crystal	space group	theory	result	expt.
Zn₂SbI	I4̄2d	HSE06	theoretical smallest direct gap 2.06 eV	-
AgCd2AlS4	I-42m	r²SCANh	theoretical smallest direct gap 2.51 eV; theoretical E_g^SOC 2.45 eV; D_calc 4.36 g/cc; decomposition energy (negative if stable) 0 meV atom⁻¹	-
SnSb2Te4	R-3m	HSE06	theoretical smallest direct gap 0.25 eV	-
orthorhombic GeS2	Fdd2	HSE06+D3	theoretical smallest direct gap 3.63 eV; theoretical E_g^SOC 3.56 eV; D_calc 3.09 g/cc; decomposition energy (negative if stable) 12 meV atom⁻¹	density = 3.01 g/cm³ (orthorhombic); GeS2 (amorphous): optical gap = 3.07 eV
Sb₂O(SO₄)₂	P4₁2₁2	HSE06	theoretical smallest direct gap 5.83 eV	-
TiV₂O₄	C2/m	HSE06	theoretical smallest direct gap 1.26 eV	-
MgBeSn₂P₄	I4̄	HSE06	theoretical smallest direct gap 1.96 eV; D_calc 3.69 g/cc; decomposition energy (negative if stable) 36 meV atom⁻¹	-
Ca₅Ge₂N₆	C2/c	HSE06	theoretical smallest direct gap 3.36 eV	-
Ag₂MgGeO₄	I4̄	HSE06	theoretical smallest direct gap 2.19 eV	-
MgCdTeSe	R3m	HSE06	theoretical smallest direct gap 1.80 eV	-
MgZnTe₂	Pmn2₁	HSE06	theoretical smallest direct gap 2.70 eV	-
Zn₂GeSiN₄	P2₁	HSE06	theoretical smallest direct gap 4.16 eV	-
Be₂Ge₂AsP₃	C2	HSE06	theoretical smallest direct gap 1.80 eV; theoretical E_g^SOC 1.41 eV; D_calc 3.83 g/cc; decomposition energy (negative if stable) 4 meV atom⁻¹	-
Li₄Sr₃Si₂N₆	C2/m	HSE06	theoretical smallest direct gap 3.23 eV; theoretical E_g^SOC 3.21 eV	-
Cs₂Ag₂ZrSe₄	C222	HSE06	theoretical smallest direct gap 3.12 eV	-
AlThSbO₆	P312	HSE06	theoretical smallest direct gap 6.02 eV; D_calc 7.05 g/cc; decomposition energy (negative if stable) 12 meV atom⁻¹	-
Ba₅In₄Te₄S₇	Imm2	HSE06	theoretical smallest direct gap 2.05 eV	band gap = 2.13 eV (optical absorption edge)
BiInTe	Pnma	r²SCANh	theoretical smallest direct gap 1.29 eV; D_calc 6.92 g/cc; decomposition energy (negative if stable) -10 meV atom⁻¹	-
zirconium molybdate	C2/c	HSE06	theoretical smallest direct gap 4.53 eV; theoretical E_g^SOC 4.40 eV; D_calc 4.74 g/cc; decomposition energy (negative if stable) 38 meV atom⁻¹	density = 4.771 g/cm³ (monoclinic, powder, X-ray density, X-ray diffraction)
NbAs₃O₈	Pc	HSE06	theoretical smallest direct gap 3.71 eV; theoretical E_g^SOC 3.33 eV	-
Cd₂ZnSe₃	Imm2	HSE06	theoretical smallest direct gap 1.71 eV	Cd2ZnSe3 (alloy, P63mc): band gap = 1.99 eV (295 K, photoluminescence)
CaGe₄O₉	P321	HSE06	theoretical smallest direct gap 5.19 eV; theoretical E_g^SOC 5.13 eV; D_calc 4.57 g/cc; decomposition energy (negative if stable) 49 meV atom⁻¹	CaGe4O9 (hexagonal): density = 4.61 g/cm³
AlTaO4	Pbcn	HSE06	theoretical smallest direct gap 5.07 eV; theoretical E_g^SOC 5.01 eV; D_calc 7.55 g/cc; decomposition energy (negative if stable) 13 meV atom⁻¹	density = 7.47 g/cm³ (alumotantite)
NaV2O4	Pmmn	HSE06	theoretical smallest direct gap 0.99 eV	-